Simulation summary

We ran r2SCAN meta-GGA on barium silver phosphide (BaAg$_{2}$P$_{2}$) (space group I4/mmm, #139) and found that its theoretical band gap is 0.00 eV.

We ran DFT (PBEsol) on Dy1 K1 Te2 (space group R$\bar{3}$m, No. 166) and found that its density is 5.507 g/cm³, its mean distance to the nearest neighbour is 3.174 Å, its lattice constant a is 4.412 Å, its lattice constant c is 24.51 Å and its mean distance from the Dy site to its 6 nearest neighbours is 3.073 Å.

We ran SevenNet-0 (machine-learned potential) on potassium sodium silver fluoride (K$_{2}$NaAgF$_{6}$) (space group Fm-3m, #225) (remark: doubtful: the cell is unstable against strain in DFT) and found that its bulk modulus is 35 GPa.

When In2Ga2PSb3 (space group P3m1) is calculated with r2SCAN meta-GGA, the lowest optical phonon at the zone centre (negative if imaginary) is 28.99 cm⁻¹.

When OsSbS (space group P21/c) is calculated with DFT (PBEsol), the lowest optical phonon at the zone centre (negative if imaginary) is 105.9 cm⁻¹, the mean lattice thermal conductivity at 300 K is 30.43 W/(m K) and the mean lattice thermal conductivity at 300 K with a single isotope of each element is 31.32 W/(m K).

We ran HISS on vanadium iron aluminum silicide (VFe$_{4}$AlSi$_{2}$) (space group R-3m, #166) (-2.25% biaxial strain parallel to (10-10)) and found that its lowest optical phonon at the zone centre (negative if imaginary) is 245.1 cm⁻¹.

When AlSc$_{2}$Hf intermetallic (space group P4/mmm, #123) is calculated with HSE06 hybrid DFT, the density of states within about 0.2 eV of the Fermi level is 0.690 states/eV per atom and the mean Fermi velocity is 3.826 10⁵ m/s.

When ordered Hf$_{0.5}$Ti$_{1.5}$GeC$_{3}$ (space group P3m1, #156) is calculated with r2SCAN meta-GGA, the hole mass (harmonic mean over directions) is 1.517 m_e.

We ran DFT-LDA on Mg$_{6}$La$_{4}$CuAg intermetallic (space group Fmm2, #42) and found that its density of states within about 0.4 eV of the Fermi level is 0.883 states/eV per atom.

We ran PBEsol+SOC on Pr2Ti2O5S2 (space group I4/mmm) and found that its magnetic moment is 0.35 μB/atom.

When PbZn3TeSe2S (space group Pm) is calculated with r2SCAN meta-GGA, the theoretical band gap is 1.37 eV.

When Na2GaF5 (space group P4/mmm) is calculated with r2SCAN meta-GGA (remark: without LO-TO splitting), the highest zone-center phonon is 653 cm-1.

We ran r2SCAN-L on Ba4SSe3 (space group Cmmm) and found that its hole mass (harmonic mean over directions) is 0.587 m_e.

We ran DFT (PBEsol) on Hf2Ti3Ir (space group R-3m) and found that its density of states within about 0.4 eV of the Fermi level is 1.222 states/eV per atom and its highest zone-centre vibration of the computed cell is 358.8 cm⁻¹.

We ran OFR2 on Ba$_{2}$SrNa intermetallic (space group P4mm, #99) and found that its density of states within about 0.2 eV of the Fermi level is 1.367 states/eV per atom and its mean Fermi velocity is 2.076 10⁵ m/s.

We ran revPBE0 on ordered AgGaS$_{1.5}$Te$_{0.5}$ (space group C2, #5) (-1.5% biaxial strain parallel to (010)) and found that its lowest optical phonon at the zone centre (negative if imaginary) is 34.18 cm⁻¹.

We ran AM05 on tellurium (space group Pm-3m, #221) (under 1.5 GPa pressure) and found that its volume is 30.7 Å³/atom. Measurements on Te (P3221) at ambient pressure find a volume of 33.77 Å³/atom (diffraction).

When NiAs-type iron(II) telluride is calculated with r2SCAN meta-GGA, the magnetic moment is 1.39 μB/atom.

When ordered GaAlTe$_{0.5}$Se$_{2.5}$ (space group P1, #1) is calculated with DFT (PBEsol), the volume is 25.9 Å³/atom.

When InAl$_{2}$NAs$_{2}$ (space group Cm, #8) is calculated with DFT (PBEsol), the density of states within about 0.2 eV of the Fermi level is 0.087 states/eV per atom, the shear modulus (Hill average) is 40.26 GPa, the Young's modulus (Hill average) is 104.5 GPa, the Poisson's ratio (Hill average) is 0.298, the Vickers hardness (empirical estimate) is 6.079 GPa and the longitudinal speed of sound in a polycrystal is 5.404 km/s.

We ran r2SCAN-L on Ru$_{2}$Ir$_{3}$Ag intermetallic (space group P4/mmm, #123) and found that its density of states within about 0.2 eV of the Fermi level is 0.886 states/eV per atom.

When LiRhIn$_{2}$ intermetallic (space group Fm-3m, #225) is calculated with LDA (VWN), the density of states within about 0.2 eV of the Fermi level is 0.369 states/eV per atom and the mean Fermi velocity is 9.014 10⁵ m/s.

We ran DFT (PBEsol) on magnesium titanium nitride (MgTiN$_{2}$) (space group R-3m, #166) and found that its formation energy is -1.50 eV/atom.

When tin dioxide (space group P2$_{1}$/c, #14) is calculated with r2SCAN+rVV10, the volume is 11.7 Å³/atom. In the lab, SnO2 (P42/mnm) shows a volume of 11.92 Å³/atom (diffraction).